DFT results

We ran r²SCAN+rVV10 on NaTl3Th2Te6 (sodium thallium thorium telluride) [C2/m] and found that its V/N is 36 Å3/atom. We ran r²SCAN on dolomite-type SrSn(BO3)2 [R-3] and found that its calculated minimum vertical gap between the valence and conduction bands is 5.15 eV. We ran r²SCAN on Mg3TeO6 [R3] and found that its net spin moment is 0.0 Bohr magnetons per atom. We ran PET-MAD, anharmonic (SCPH), on a structure that the potential relaxed and DFT didn't on CuScSe2 (copper scandium selenide) [P3m1] (temperature: 300) and found that its MLIP-based SCPH lowest static phonon frequency of the superlattice at 300 K is 37 cm^-1, its static-limit frequency of the lowest-lying mode that doubles the unit cell, from SCPH at 300 K with a machine-learned force field is 37 cm^-1, its static SCPH frequency of the lowest zone-center optical mode (when polar) at 300 K using an MLIP is 80 cm^-1, its degree of anharmonicity σ at 300 K from SCPH with a machine-learning potential is 0.30, its SCPH phonon free energy at 300 K using a machine learning interatomic potential is -29.9 meV atom⁻¹ and its SCPH stabilisation temperature with a machine-learned force field is 0.0 K. We ran rev-vdW-DF2 on MoBr2F2 [Cmmm] and found that its V/N is 21 Å3/atom. When Th5SiBi3 [P63/mcm] is calculated with r²SCAN+rVV10, the formation energy from the elements is -0.8 eV atom⁻¹. We ran r²SCAN on CaPd5P (calcium palladium phosphide) [P4/mmm] and found that its net spin moment is 0.0 Bohr magnetons per atom. When TlNdSe2 (thallium neodymium selenide) [R-3m] is calculated with HSE (remark: 4f levels left out), the calculated band gap Eg is 1.6 eV. We ran r²SCAN+rVV10 on BaSnI4 [P2/c] and found that its net spin moment is 0.0 Bohr magnetons per atom. When Ge5H2I2 [P-3m1] is calculated with G0W0 with spin-orbit coupling, the calculated band gap Eg is 1.3 eV. When La2NiIrSi6 [P4mm] is calculated with r²SCAN+rVV10, the V/N is 17 Å3/atom. We ran r²SCAN+D4 on HfTe3 [P21/m] and found that its crystallographic density Dx is 7.93 g/cm³ and its electronic DOS g(EF) is 0.31 per eV per atom. When Zn2(NH2)Br3 [Pc] is calculated with r²SCAN+rVV10, the calculated band gap Eg is 3.7 eV. When ThCu2P2 (thorium copper phosphide) [P-3m1] is calculated with r²SCAN, the V/N is 18 Å3/atom. As measured, it has a volume of 18.18 Å³/atom (diffraction). We ran r²SCAN on LiRh2B2 (lithium rhodium boride) [I41/amd] and found that its crystallographic density Dx is 7.15 g/cm³, its cohesive energy Ec is 5.24 eV atom⁻¹ and its electronic DOS g(EF) is 0.339 per eV per atom. We ran r²SCAN+rVV10 on ThTe3 (thorium telluride) [P21/m] and found that its crystallographic density Dx is 7.15 g/cm³, its formation energy ΔEcp relative to the most competing phases is -24 meV atom⁻¹ and its cohesive energy Ec is 4.61 eV atom⁻¹. As measured, ThTe3 (P21/m) has a density of 7.44 g/cm³ (ZrSe3 type, monoclinic, X-ray density, X-ray diffraction). We ran r²SCAN on YSnP2 (yttrium tin phosphide) [R-3m] and found that its net spin moment is 0.0 Bohr magnetons per atom. We ran GGA-PBEsol on NbP3 (niobium phosphide) [Pnma] and found that its formation energy from the elements is -0.4 eV atom⁻¹. When In3I2Cl [Cmcm] is calculated with r²SCAN+rVV10, the crystallographic density Dx is 5.19 g/cm³, the formation energy ΔEcp relative to the most competing phases is 17 meV atom⁻¹ and the cohesive energy Ec is 2.69 eV atom⁻¹. When Re3SnAs6 (rhenium tin arsenide) [I4/mmm] is calculated with r²SCAN+rVV10, the crystallographic density Dx is 10.85 g/cm³, the formation energy ΔEcp relative to the most competing phases is 9 meV atom⁻¹ and the cohesive energy Ec is 4.68 eV atom⁻¹. We ran GGA-PBEsol on CdIn3Sb4 (cadmium indium antimonide) [P-43m] and found that its V/N is 34 Å3/atom. When Sr3N [P63/mcm] is calculated with rev-vdW-DF2, the V/N is 36 Å3/atom. When TiNbB4 (titanium niobium boride) [Pmmm] is calculated with r²SCAN, the net spin moment is 0.0 Bohr magnetons per atom. We ran r²SCAN+rVV10 on LiBaBiTe [Imm2] and found that its V/N is 32 Å3/atom.